DFT results

MACE-MPA-0 (machine-learned potential) predicts that ordered Al0.5Ga0.5P0.5Sb0.5 (Pm) has a volume per atom of 24.9 Å³/atom.
DFT (r2SCAN) predicts that BaRu2Ga5 (Immm) has a volume per atom of 21.0 Å³/atom.
DFT (PBEsol) gives Mo3Au5 (Cmmm) (P = 6 GPa) a volume per atom of 15.9 Å³/atom.
DFT (PBEsol) predicts that Ni3AuSn2Sb (Cm) (under biaxial strain of +1% in the (001) plane) has a volume per atom of 17.2 Å³/atom.
r2SCAN+D3(BJ) predicts that silicon disulfide (Pa-3) has a volume per atom of 15.4 Å³/atom. In experiments on SiS2 (I-42d), the volume is 21.34 Å³/atom (diffraction).
DFT (r2SCAN) predicts that ordered In0.75Ga0.25Te0.75Se0.25 (Cm) (uniaxially strained by +0.75% along [010]) has a volume per atom of 28.0 Å³/atom.
DFT (PBEsol) predicts that LaAuIn5 (P4/mmm) has a volume per atom of 24.8 Å³/atom.
DFT (PBEsol) gives Rb2NaCoH6 (P-3m1) a volume per atom of 16.3 Å³/atom.
SCAN+rVV10 gives face-centered cubic argon (under biaxial strain of +0.8% in the (111) plane) a volume per atom of 33.3 Å³/atom.
DFT (r2SCAN) predicts that WAlO4 (Pmmm) has a volume per atom of 10.2 Å³/atom. As measured, WAlO4 (C2/m) has a volume of 9.78 Å³/atom (diffraction).
MACE-MPA-0 (machine-learned potential) predicts that Pt5Si2 (C2/c) has a volume per atom of 15.2 Å³/atom.
mBEEF gives antiperovskite Ba3SnO a volume per atom of 32.9 Å³/atom. Experiment gives Ba3SnO (Pm-3m) a volume of 32.34 Å³/atom (diffraction).